In the lab, TiO2 (anatase, I41/amd) shows a smallest direct gap of 3.5 eV. With PW91, we obtain for TiO2 in P1 a theoretical direct gap Eg,dir of 3.634 eV.
Calculations on Ca1 Hf1 O6 Sc2 in R3 with SevenNet-l3i5 (machine-learned potential) yield an elastic tensor component C44 of 65.64 GPa, a Poisson's ratio from the Hill-averaged bulk and shear moduli of 0.303, a vL (polycrystal) of 6.752 km/s, an aggregate shear-wave velocity VS of 3.588 km/s and a Debye temperature from elastic wave velocities of 511.1 K.
Calculations on ordered Ga0.5Al1.5O3 in R-3 with PBE+D3 (remark: doubtful: it includes the strain energy of another functional's geometry) yield an energy relative to the R3 ordering of 4.174 meV/atom.
In experiments on LaAl2 (Fd-3m), the formation enthalpy is -36 kcal/mol (298 K). With DFT-PBEsol, we obtain for cubic Laves phase LaAl2 in Fd-3m an E_form of -0.51 eV/atom.
Calculations on ordered Sc0.8In0.2N in I4/m (+1% biaxial strain in the (001) plane) with optB88-vdW yield a theoretical direct gap Eg,dir of 1.546 eV.
Calculations on gamma-TiAl (-2.4% biaxial strain in the (100) plane) with DFT (LDA) yield a lowest zone-centre optic mode frequency (negative when imaginary) of 287.5 cm-1.
With MACE-MPA-0+D3(BJ) (machine-learned potential), we obtain for Mg1 O6 Sn5 in Pm (remark: without LO-TO splitting) a highest Γ-point phonon frequency of 517 cm-1.
Calculations on Co1 Ni1 Ru1 Si6 in P3m1 with DFT-PBEsol yield a volume per atom of 13.4 Å^3/atom.
With DFT-PBE, we obtain for zinc-blende SiGe in F-43m a bulk modulus of 74 GPa.
With DFT-PBE, we obtain for ZrSi3C2Ge2 in R3m a volume per atom of 15.3 Å^3/atom.
With DFT (LDA), we obtain for H1 O2 Sc1 in Cmc21 (at 6 GPa) a theoretical direct gap Eg,dir of 4.421 eV.
As measured, MoSe1.5Te0.5 (alloy, P63/mmc) has an optical gap of 1.42 eV (1 layer, photoluminescence peak). With GW (G₀W₀@PBE), we obtain for ordered MoSe1.5Te0.5 in P3m1 (-1.6% biaxial strain in the (0001) plane) a theoretical band-gap energy of 1.00 eV.
With rev-vdW-DF2, we obtain for Ag1 Mg1 in Pm-3m an average DOS within approximately ±0.2 eV of the Fermi level of 0.278 states/eV per atom and a Fermi-surface average of vF of 13.25 10⁵ m/s.
In the lab, Rh (Fm-3m) shows a bulk modulus of 276 GPa (fcc). With SevenNet-0 (machine-learned potential), we obtain for fcc Rh a bulk modulus of 253 GPa.
With DFT-PBE, we obtain for N2 O3 Ti3 in Cm (-0.5% biaxial strain in the (010) plane) an average electron effective mass of 0.88 m0.
With DFT-PBEsol, we obtain for Co3 Cu3 W2 in Amm2 a theoretical band-gap energy of 0.00 eV.